Computed values

## NaCaNi2Ti8N12 in C2/m, No. 12
r²SCAN results
mass density: 4.75 g/cc
energy relative to competing phases: 54 meV/atom
atomisation energy per atom: 5.90 eV per atom
N(E_F): 0.17 per eV per atom

## Fe4CoSiB2 in I4/mcm, No. 140
r²SCAN results
bulk modulus B: 208 GPa

## YIr2In in Fm-3m
r²SCAN results
bulk modulus B: 166 GPa

## Cu18Zn2O15 in I4_1/a, No. 88
r2SCAN+rVV10 results
magnetic moment per atom: 0.0 μB/atom

## Cs8VAs14O3F in P1, No. 1
r2SCAN+rVV10 results
bulk modulus B: 11 GPa

## InHfSbS5 in P21/m
r2SCAN+rVV10 results
heat of formation: -1.0 eV per atom

## MoP in P-6m2, No. 187
r2SCAN+rVV10 results
magnetic moment per atom: 0.0 μB/atom

## MnS2(101) slab in Pnnm, No. 58
r2SCAN+rVV10 results
surface formation energy: 0.8 J/m^2

## K2CaZr(C2O4)4·8H2O in I-4, No. 82
r²SCAN results
shear modulus μ: 10 GPa
Young modulus: 28 GPa

## Li2GaGe in P-3m1, No. 164
PBEsol results
bulk modulus B: 43 GPa

## CuScO3 in R3c, No. 161
HSE06 results
HSE06-calculated average altermagnetic (AM) splitting of opposite-spin bands: 0.040 eV

## Pt2SeS in P-4m2
HSE06 results
magnetic moment per atom: 0.0 μB/atom

## Sr2Mo2O5 in Cmmm, No. 65
r²SCAN results
mass density: 5.95 g/cc
energy relative to competing phases: 127 meV/atom
atomisation energy per atom: 5.64 eV per atom
N(E_F): 0.21 per eV per atom

## xenotime-type LuPO4
r²SCAN results
ion-clamped dielectric constant (r²SCAN): 3.17

## LuBiSnO6 in P-1, No. 2
r2SCAN+rVV10 results
mass density: 8.91 g/cc
atomisation energy per atom: 5.21 eV per atom

## RhPt3Zn4 in P4/mmm
r²SCAN results
remark: the crystal is unstable
decomposition energy for Zn(s) release: 0.94 eV per Zn atom

## Ca2CuO3 in Immm, No. 71
r²SCAN results
heat of formation: -2.4 eV per atom

## Y2Ge in I4/mmm, No. 139
r²SCAN results
mass density: 5.39 g/cc
energy relative to competing phases: 82 meV/atom
atomisation energy per atom: 4.78 eV per atom
N(E_F): 0.68 per eV per atom

## SiP2O7 in C2/c, No. 15
r²SCAN results
magnetic moment per atom: 0.0 μB/atom

## SrGdMnCrO6 in P2_1, No. 4
r2SCAN+U results
remark: the magnetic order is undecided
largest site-resolved magnetic moment: 6.88 μ_B
magnetization: 0.73 T
energy gain of the FM state over the most stable alternative spin configuration: -32 meV per magnetic atom

## Zn3FeO4 in P4/mmm, No. 123
r2SCAN+U results
heat of formation: -1.6 eV per atom

## LaCCl in C2/m, No. 12
r2SCAN+rVV10 results
energy of exfoliation: 13.3 meV/Å^2

## cuprite-type Au2O, no spin
r2SCAN+rVV10 results
mass density: 13.10 g/cc
atomisation energy per atom: 3.41 eV per atom

## RbFeO2 in P-62c, No. 190
r²SCAN results
mean atomic volume: 21 Å^3/atom
experiment: RbFeO2 (Pbca): volume 16.86 Å³/atom (298 K, diffraction)